Simulation summary

WCl4 (C2/m)
functional: PBEsol
lattice parameter along the a axis: 12.241 Å
lattice parameter b: 6.402 Å
lattice constant c: 8.370 Å
beta: 130.84 °
experiment: a = 11.782, b = 6.475, c = 8.062 Å (single crystal, single-crystal X-ray diffraction, on the paper's own axes)

rock-salt titanium nitride (#225)
functional: HSE06+D3
lattice parameter along the a axis: 4.160 Å
experiment: a = 4.241 Å (NaCl type, 298 K, 50.0 at.% N)

chalcopyrite copper indium diselenide
functional: r2SCANh
lattice parameter along the a axis: 5.795 Å
lattice constant c: 11.662 Å
experiment: a = 5.78, c = 11.62 Å

monoclinic tin thiohypodiphosphate (Sn₂P₂S₆) (#7)
functional: PBE
lattice parameter along the a axis: 6.662 Å
lattice parameter b: 7.702 Å
lattice constant c: 11.910 Å
beta: 123.90 °
experiment: a = 6.523 Å (293 K, X-ray powder diffraction, on the paper's own axes)

cesium silver bismuth chloride double perovskite (#225)
functional: r²SCAN
lattice parameter along the a axis: 10.818 Å
experiment: a = 10.793 Å (293 K, diffraction)

rhombohedral gallium fluoride (GaF₃) (#167)
functional: r2SCAN0
lattice parameter along the a axis: 4.950 Å
lattice constant c: 12.999 Å
experiment: a = 5, c = 12.97 Å (VF3 type)

AlB2-type LuB2 (P6/mmm)
functional: HSE06+D3
lattice parameter along the a axis: 3.202 Å
lattice constant c: 3.662 Å
experiment: a = 3.246, c = 3.704 Å (hexagonal)

tetragonal Cu₂SrO₂ (#141)
functional: B3LYP
lattice parameter along the a axis: 5.618 Å
lattice constant c: 9.802 Å
experiment: a = 5.469, c = 9.826 Å (powder)

K2NiF4-type distrontium ruthenate
functional: HSE06
lattice parameter along the a axis: 3.873 Å
lattice constant c: 12.709 Å
experiment: a = 3.87, c = 12.74 Å (K2NiF4 type)

trirutile-type magnesium tantalate
functional: r2SCAN+D3
lattice parameter along the a axis: 4.711 Å
lattice constant c: 9.174 Å
experiment: a = 4.719, c = 9.2 Å (tri-rutile, powder, diffraction)

CaCu5-type lanthanum pentanickel (#191)
functional: BEEF-vdW
lattice parameter along the a axis: 5.040 Å
lattice constant c: 4.020 Å
experiment: a = 5.013, c = 3.976 Å (CaCu5 type)

P-phase sodium niobate (#57)
functional: RPBE
lattice parameter along the a axis: 5.658 Å
lattice parameter b: 5.749 Å
lattice constant c: 15.683 Å
experiment: a = 3.915 Å (perovskite, on the paper's own axes)

rutile MgF2 (P42/mnm)
functional: BEEF-vdW
lattice parameter along the a axis: 4.736 Å
lattice constant c: 3.114 Å
experiment: a = 4.62, c = 3.05 Å (rutile)

tetragonal lead fluorobromide (PbBrF) (#129)
functional: r2SCANh
lattice parameter along the a axis: 4.173 Å
lattice constant c: 7.733 Å
experiment: a = 4.19, c = 7.61 Å (E0_1 type)

B20 RuGe (#198)
functional: r²SCAN
lattice parameter along the a axis: 4.865 Å
experiment: a = 4.85 Å (cubic)

yuanjiangite (SnAu)
functional: r²SCAN
lattice parameter along the a axis: 4.356 Å
lattice constant c: 5.610 Å
experiment: a = 4.328 Å (NiAs type)